First-principles data

D022 Ni₃V
functional: BLYP
V/N: 11.7 Å³ per atom
experiment: volume = 11.31 Å³/atom (diffraction)

FeB-type zirconium monosilicide
functional: DFT (LDA)
cell parameter a: 6.901 Å
unit-cell parameter b: 3.747 Å
c-axis lattice parameter: 5.245 Å
experiment: a = 6.968, b = 3.778, c = 5.291 Å (diffraction, on the paper's own axes)